First-principles data

## tetragonal Y2ZrIn3 (P4/mmm)
r2SCAN meta-GGA results
total magnetic moment per atom: 0.00 μB/atom

## triclinic C17H17BrO4 (P-1)
r2SCAN+rVV10 results
dNN(C–H): 1.08 Å
dNN(C–O): 1.21 Å
minimum C–C interatomic distance: 1.33 Å
dNN(C–Br): 1.90 Å

## hexagonal La3RhIn3Ge2 (P-62m)
r2SCAN meta-GGA results
reflectivity at 450 nm: 52 %
reflectivity at 550 nm: 49 %
reflectivity at 633 nm: 53 %
reflectivity at 650 nm: 52 %

## monoclinic Ba2CeAcSe4 (P2/m)
r2SCAN+rVV10 results
formation energy: -2.25 eV/atom

## Co3P2 (P-4m2)
r2SCAN meta-GGA results
bare Drude plasma energy: 2.85 eV
minimum unscreened ħω_p over polarizations: 2.64 eV
lowest bulk plasmon energy: 22.87 eV
absorptance averaged over the solar spectrum in the opaque limit: 47 %
luminous transmittance T_lum for a 10 nm thin film: 18 %
hyperbolic bandwidth: 0.00 eV

## Cs2InTiI6 (C2/m)
r2SCAN+U+rVV10 shifted to the HSE06 gap results
n(0): 2.24
high-frequency relative permittivity: 5.01
refractive index at 589 nm: 2.18
optical birefringence (λ → ∞): 0.085
double refraction for 589 nm light: 0.407
photon energy at which the direct absorption coefficient reaches 1 μm⁻¹: 1.77 eV

## C12H18N2S4 (P21/c)
r2SCAN+rVV10 results
atomic volume: 9.8 Å³ per atom
measured: volume 10.36 Å³/atom (293 K, diffraction)

## tetragonal YCo2Ge2 (I4/mmm)
r2SCAN meta-GGA results
atomic volume: 15.8 Å³ per atom

## hexagonal SrRh6Sn3Si (P-6m2)
r2SCAN meta-GGA results
reflectivity at 450 nm: 51 %
reflectivity at 550 nm: 54 %
reflectivity at 633 nm: 56 %
reflectivity at 650 nm: 56 %

## C11H7O3Re (P-1)
r2SCAN+rVV10 results
hole effective mass mh* at 5° to the [01−1] axis: 2.8 m_e
hole effective mass mh* at 27° to the [011] axis: 11 m_e

## orthorhombic NbPdCu2 (Pmmn)
r2SCAN meta-GGA results
lightness (L*): 79
CIE 1976 a* coordinate: 1
CIELAB yellow-blue coordinate b*: 2
CIELAB chroma: 3

## In2CrCl4 (I4/mmm)
r2SCAN+U+rVV10 results
charge-current spin polarization Pj: 100 %

## ilmenite-type NaNbO3 (R-3)
r2SCAN meta-GGA results
Vzz at the Na nucleus: -0.091 ×10²¹ V/m²
η of the EFG at Na: 0.00
magnitude of the Na quadrupole coupling constant: 0.229 MHz
max. NQR freq. (Na): 0.114 MHz
Vzz at the Nb nucleus: 5.00 ×10²¹ V/m²
η of the EFG at Nb: 0.00
measured: NaNbO3 (Pmc21): quadrupole coupling 2.1 MHz (for Na, for ²³Na, the larger of two sites, by nuclear magnetic resonance, on a sample made by solid-state synthesis), field gradient asymmetry 0.7 (for Nb, give or take 0.1, by nuclear magnetic resonance)

## La2CoNi3Si4 (P-4m2)
r2SCAN meta-GGA results
density of states at the Fermi energy: 0.56 per eV per atom

## tetragonal TaPt3Al2 (P4/mmm)
r2SCAN meta-GGA results
lightness (L*): 76
CIE 1976 a* coordinate: 0.00
CIELAB yellow-blue coordinate b*: 5
CIELAB chroma: 5

## monoclinic Mg5Cu2Ga5 (C2/m)
r2SCAN meta-GGA results
hyperbolic bandwidth: 0.00 eV
⟨ε2^inter⟩ (800–2500 nm): 45

## trigonal Sr3Au6Ge2Si (P-3m1)
r2SCAN meta-GGA results
interband part of Im ε(ω) at a photon energy of 3 eV: 13
interband part of Im ε(ω) at a photon energy of 5 eV: 4.1

## monoclinic HfTiNb2C4 (P2/m)
r2SCAN meta-GGA results
interband part of Im ε(ω) at a photon energy of 3 eV: 16
interband part of Im ε(ω) at a photon energy of 5 eV: 11

## TlBeScS3 (Cmcm)
r2SCAN with spin–orbit coupling results
spin splitting of the valence band: 0.00 meV
k-linear spin-splitting coefficient of the valence band: 0.00 eV Å
conduction-band spin splitting: 0.00 meV
conduction band spin splitting parameter αc: 0.00 eV Å

## Cu8ZnIn2 (Immm)
r2SCAN meta-GGA results
real part of the dielectric function at 633 nm: -15
imaginary part of the relative permittivity at 633 nm: 6.2

## KEuHgSe3 (Cmcm)
r2SCAN+rVV10 results
Fermi-level DOS including spin-orbit effects: 0.52 per eV per atom

## orthorhombic RbAgTe (Pmma)
r2SCAN+rVV10 results
average Bader volume per Rb atom: 29.6 Å³
average Bader volume per Ag atom: 29.9 Å³
average Bader volume per Te atom: 48.9 Å³

## triclinic Sc3CrMn8 (P1)
r2SCAN meta-GGA results
total magnetic moment per atom: 0.00 μB/atom

## orthorhombic Y2CrO5 (Pnma)
r2SCAN+U results
single-crystal elastic constant C44: 93.4 GPa
single-crystal elastic constant C55: 61.1 GPa
single-crystal elastic constant C66: 73.2 GPa

## C18H12B2O4 (P21212)
r2SCAN+rVV10 results
average QTAIM charge of C: 0.01 e
average QTAIM charge of H: 0.06 e
average QTAIM charge of B: 2.25 e
average QTAIM charge of O: -1.37 e

## monoclinic Ag2CdSiSe3S (Cm)
r2SCAN+rVV10 results
single-crystal elastic constant C11: 81.7 GPa
single-crystal elastic constant C12: 38.3 GPa
single-crystal elastic constant C13: 48.8 GPa
single-crystal elastic constant C22: 80.1 GPa
single-crystal elastic constant C23: 47.5 GPa
single-crystal elastic constant C33: 68.3 GPa

## monoclinic CsLaCuCl5 (C2/c)
r2SCAN+rVV10 results
formation energy: -2.10 eV/atom

## orthorhombic CaYPtCu (Amm2)
r2SCAN meta-GGA results
real part of the dielectric function at 633 nm: -6.0
imaginary part of the relative permittivity at 633 nm: 14

## orthorhombic DyPt2Si (Pnma)
r2SCAN meta-GGA results
G: 57.1 GPa
Young's modulus E: 153 GPa
Poisson coefficient: 0.34
mass density: 13.9 g/cm³
hydrostatic bulk modulus: 155 GPa
Ranganathan–Ostoja-Starzewski anisotropy index: 0.74

## tetragonal Zr3Pd4Sb4 (I-42m)
r2SCAN meta-GGA results
theoretical band gap: 0.82 eV

## cubic Sr4Fe3MoO12 (Im-3m)
r2SCAN+U results
largest spin magnetic moment in an atom-centered sphere: 3.89 μB

## monoclinic NaLi2Mg2SbO6 (C2/m)
r2SCAN meta-GGA results
hole effective mass along the c axis: 2.2 m_e
mh* (⊥ bc plane): 5.9 m_e
hole effective mass along [010]: 7.2 m_e